First-principles data

crystal & space group & system & functional & remark & calculated band gap [eV] & measured \\
\hline
(0001) hexagonal Co$_3$La$_3$Sb surface & P6$_3$/m & film 10.6 angstroms in thickness & DFT-HSE06 & - & 0.00 & - \\
(11$\bar{2}$0) rhombohedral Cu$_2$MgSe$_2$ surface & R$\bar{3}$m & film 7.8 angstroms in thickness & HSEsol & - & 1.78 & - \\
(1 1 0) tetragonal AgIr$_2$Mg$_3$ surface & P4/mmm & film 6.7 angstroms in thickness & r2SCAN+rVV10 & - & 0.00 & - \\
Al$_3$CoNi$_2$Zr$_3$ & - & (10-10) film, approximately 12 Å thick, indexed in the unit cell of the ordered structure & DFT-HSE06 & - & 0.00 & - \\
(10$\bar{1}$1) rhombohedral In$_2$Te$_3$ surface & R$\bar{3}$c & film 9.2 angstroms in thickness & HSEsol & - & 0.92 & bulk In2Te3 (sphalerite, high-temperature, F-43m): band gap = 1.0 eV (298 K, approximate) \\
ZrWSi & Pnma & (100) surface, 10.4 Å film & DFT-HSE06 & - & 0.00 & - \\
orthorhombic B$_2$Co$_5$Ga & Immm & - & DFT-HSE06 & doubtful: it relaxed to a cell whose proportions differ from the given one's by over 8% & 0.00 & - \\
(10$\bar{1}$0) rhombohedral GaMg$_2$ surface & R32 & film 7.7 angstroms in thickness & AM05 & - & 0.00 & - \\
cubic InNaNbRh & F$\bar{4}$3m & - & DFT-HSE06 & - & 1.09 & - \\
(0001) hexagonal Hg$_3$Y surface & P6$_3$/mmc & film 9.7 angstroms in thickness & DFT-HSE06 & - & 0.00 & bulk Hg3Y (P63/mmc): band gap = 0 eV (a metal, no gap) \\
monoclinic HfK$_2$S$_4$Ti & P2/m & - & MS0 & - & 0.00 & - \\
hexagonal Hg$_2$Yb & P6/mmm & - & DFT-r2SCAN & - & 0.00 & - \\
trigonal Au$_2$BaLaSn$_2$ & P$\bar{3}$m1 & - & DFT-HSE06 & - & 0.00 & - \\
CuPt$_2$Sc$_4$Zn & - & (11-20) film, roughly 9 Å in thickness, corresponding to a {110} face of the cubic parent & DFT-PBEsol & - & 0.00 & - \\
(1 0 0) tetragonal CaHfIr surface & P4/nmm & film 6.7 angstroms in thickness & TM & - & 0.00 & - \\
tetragonal Cu$_2$Hf$_3$Ru & P4/mmm & - & OFR2 & - & 0.00 & - \\